Simulation summary

compound; symmetry; system; measured; method; remark; top zone-centre optical mode [cm^-1]
cubic K3Sb; Fm-3m; -; -; SCAN; without LO-TO splitting; 124
ordered Ge0.25Si0.75; P3m1, No. 156; -; Ge0.25Si0.75 (diamond-type random alloy, Fd-3m): highest zone-centre phonon 502 cm⁻¹ (film, 300 K, Raman scattering); GFN1-xTB (tight binding); without LO-TO splitting; 445
hcp Cu; P63/mmc; -; -; GFN1-xTB (tight binding); without LO-TO splitting; 148
L10 PtNi; -; -; -; DFT-PBEsol; without LO-TO splitting; 248
ZnNaAs; P4/nmm, No. 129; +1.5% biaxial strain in the (001) plane; -; DFT-r2SCAN; without LO-TO splitting; 221
ordered Hg0.5Zn0.5S; P3m1, No. 156; -; -; PBE+D3(BJ); without LO-TO splitting; 328
ordered Ga0.5Al0.5Sb; P-4m2, No. 115; -; -; WC; without LO-TO splitting; 324
NiPtW2; Pmmm, No. 47; -; -; PET-OMat-S (machine-learned potential); without LO-TO splitting; 211
KAlMo2O8; P-3m1; -; highest zone-centre phonon 1003 cm⁻¹ (powder, 295 K, Raman spectroscopy); DFT-PBEsol; without LO-TO splitting; 995
LuYSe2F2; R-3m, No. 166; +0.8% biaxial strain in the (0001) plane; -; DFT-PBE; without LO-TO splitting; 409
inverse perovskite InLa3N; -; -1% biaxial strain in the (001) plane; -; DFT-r2SCAN; without LO-TO splitting; 311
CoMgGeO4; Imma, No. 74; -; -; MACE-MPA-0 (machine-learned potential); without LO-TO splitting; 644
C15 TaV2; Fd-3m; +3.6% biaxial strain in the (001) plane; -; DFT-PBE; without LO-TO splitting; 345
ordered Cd0.5Zn0.5O; P3m1, No. 156; +3% biaxial strain in the (0001) plane; -; DFT-PBE; without LO-TO splitting; 484
InSbSeTe2; -; 2D slab, +6% biaxial strain in its plane; -; DFT-PBE; without LO-TO splitting; 146
HfC (hafnium carbide); P6_3mc, No. 186; -; -; DFT-r2SCAN; without LO-TO splitting; 679